{"compound": "Co₃NiSi₄ (cobalt nickel silicide)", "space_group": "R3", "system": "-3% uniaxial deformation along [1-100]", "method": "SevenNet-0 (machine-learned potential)", "volume [Å3/atom]": 11}
{"compound": "Ti₂CdPb intermetallic", "space_group": "Pmmm", "system": "+1.5% equibiaxial strain in (001)", "method": "WC", "volume [Å3/atom]": 20}
{"compound": "Ge₃SeTe₂", "space_group": "P-3m1", "method": "LDA", "volume [Å3/atom]": 24}
{"compound": "sarcopside-type Ni₃P₂O₈", "system": "pressurized to 3 GPa", "method": "SevenNet-l3i5 (machine-learned potential)", "volume [Å3/atom]": 11, "lab value": "Ni3P2O8 (P21/c) at ambient pressure: volume 10.65 Å³/atom (diffraction)"}
{"compound": "Mn₃CoN (manganese cobalt nitride)", "space_group": "R3m", "method": "PBE", "volume [Å3/atom]": 11}
{"compound": "GaP (gallium phosphide)", "method": "r2SCAN+D3(BJ)", "volume [Å3/atom]": 20, "lab value": "volume 20.24 Å³/atom (diffraction)"}
{"compound": "Cd₆S₃Se₂Te", "space_group": "Cm", "system": "-1% uniaxial deformation along [100]", "method": "Stillinger-Weber (force field)", "volume [Å3/atom]": 27}
{"compound": "BiTaO4", "space_group": "Cmc21", "method": "PBE", "volume [Å3/atom]": 15, "lab value": "BiTaO4 (Pnna): volume 13.72 Å³/atom (diffraction)"}
{"compound": "MgCoO₂ (magnesium cobalt oxide)", "space_group": "Pmc2₁", "method": "rigid-ion Morse (force field)", "volume [Å3/atom]": 12}
{"compound": "MgTiInC (magnesium titanium indium carbide)", "space_group": "P-6m2", "method": "PBEsol", "volume [Å3/atom]": 16}
{"compound": "AgNi₂Sn intermetallic", "space_group": "F-43m", "method": "PBE", "volume [Å3/atom]": 15}
{"compound": "HfZr₄NbN₆ (hafnium zirconium niobium nitride)", "space_group": "Cm", "system": "+1.5% equibiaxial strain in (001)", "method": "PBEsol", "volume [Å3/atom]": 12}
{"compound": "hexagonal CdTe", "method": "LDA", "volume [Å3/atom]": 33, "lab value": "CdTe (F-43m): volume 34.01 Å³/atom (diffraction)"}
{"compound": "SnGe₄S₂Se₃", "space_group": "R3m", "system": "+1% equibiaxial strain in (10-10)", "method": "PET-OMat-S (machine-learned potential)", "volume [Å3/atom]": 24}
{"compound": "GeSi₇", "space_group": "Pmm2", "method": "Tersoff (force field)", "volume [Å3/atom]": 20}
{"compound": "WPF", "space_group": "P-6m2", "method": "rev-vdW-DF2", "volume [Å3/atom]": 15}